Simulation summary

## orthorhombic Hf4ZrC2N3 (Imm2, #44)
PBE results
formation energy from the elements: -1.45 eV/atom

## WS2 (Pnma)
PBE results
remark: doubtful: it includes the strain energy of another functional's geometry
E − E(P42/mnm): 121.8 meV per atom

## orthorhombic magnesium zinc oxide MgZn2O3 (Cmc21, #36), Cmc21 order with 44% unlike pairs
PBEsol results
remark: doubtful: it includes the strain energy of another functional's geometry
energy relative to the Cmc21 ordering with 33% unlike pairs: -1.497 meV per atom

## hexagonal BN (boron nitride) (P-6m2, #187)
r2SCANh results
calculated Eg (direct): 5.801 eV
observed: BN (hexagonal (h-BN), P63/mmc): smallest direct gap = 6.45 eV (film, doped, 300 K, photocurrent excitation spectroscopy)

## tetragonal NaBiTi2O6 (BNT) (P4mm, #99)
r2SCAN results
remark: doubtful
electron effective mass: 0.85 m_0

## Bi4SSe5, sheet
PBE0@PBE results
remark: doubtful
electron affinity (EA): 4.51 eV

## CoNi3Ge2Si2 (Pm)
PBE results
formation energy from the elements: -0.39 eV/atom

## HfWO2 (P-6)
PBE results
calculated band gap: 0.00 eV

## orthorhombic CsSrCl3 (cesium strontium chloride) (Cmcm, #63)
PBEsol results
longest Cl–X distance (X = first-shell neighbor): 2.891 Å

## trigonal In3B3N5P (P3m1, #156)
SevenNet-l3i5 (machine-learned potential) results
remark: doubtful: it includes the strain energy of another functional's geometry
formation energy from the elements: 0.14 eV/atom

## orthorhombic indium gallium arsenide InGa2As3 (Imm2, #44), +0.5% biaxial strain in the (010) plane
MACE-MPA-0 (machine-learned potential) results
E_strain: 0.439 meV per atom
average in-plane stress (σxx + σyy)/2 (tensile > 0): 0.551 GPa

## YGaAl2N4 (C2/m), -0.5% uniaxial strain along [100]
r2SCAN results
unit cell dimension a: 10.14 Å
unit-cell edge length b: 3.057 Å
lattice constant c: 5.334 Å
ρ: 5.473 g/cm3
mean distance to the closest neighbouring atom: 2.050 Å
shortest Al–X distance (X in the first shell): 1.971 Å

## trigonal SbBN2 (P-3m1, #164)
SevenNet-0 (machine-learned potential) results
remark: doubtful: it includes the strain energy of another functional's geometry
formation energy from the elements: 0.40 eV/atom

## tetragonal intermetallic LaNi2Sn2 (I4/mmm, #139)
r2SCAN results
unit cell dimension a: 4.466 Å
lattice constant c: 10.44 Å
ρ: 7.872 g/cm3
mean distance to the closest neighbouring atom: 2.698 Å
observed: a = 4.461, c = 10.19 Å (CeAl2Ga2 type)

## AgS4Cl (I41/amd)
PBEsol results
remark: doubtful: the cell's symmetry or starting geometry may have kept it from a lower structure
cell volume per atom: 23.7 Å3/atom

## tetragonal indium gallium nitride InGa2N3 (I-4m2, #119), +1% biaxial strain in the (001) plane
CHGNet 0.3.0 (machine-learned potential) results
lowest Γ-point phonon frequency excluding acoustic modes (imaginary reported as negative): 104.3 1/cm

## cubic intermetallic Ni2CoSn (F-43m, #216)
PBE results
remark: not the ground state
cell volume per atom: 13.1 Å3/atom

## Li2MnCl4 (Fmmm)
MACE-MPA-0 (machine-learned potential) results
cell volume per atom: 20.1 Å3/atom

## orthorhombic silver hafnium molybdenum fluoride Ag2HfMoF12 (Cmmm, #65), at 6 GPa
LDA results
remark: doubtful: the gap is so narrow that the bands may be crossed or inverted
calculated band gap: 0.02 eV

## rhombohedral TiVCN (R3m, #160)
PBE results
N(E) within ~0.2 eV of EF: 0.432 states/eV per atom
mean magnitude of the group velocity on the Fermi surface: 4.223 10⁵ m/s

## B1 lanthanum monosulphide, at 1 GPa
WC results
N(E) within ~0.2 eV of EF: 0.542 states/eV per atom
mean magnitude of the group velocity on the Fermi surface: 7.264 10⁵ m/s

## tetragonal cobalt iron indium germanide Co4Fe2InGe (P4/nmm, #129)
PET-OMat-S (machine-learned potential) results
cell volume per atom: 12.6 Å3/atom

## monoclinic CuAg2TeS3I (Cm, #8)
SevenNet-0+D3(BJ) (machine-learned potential) results
bulk modulus K: 37 GPa

## trigonal ordered W0.5Mo0.5Al5 (P312, #149)
EAM (force field) results
remark: without LO-TO splitting
top zone-centre optical mode: 280 1/cm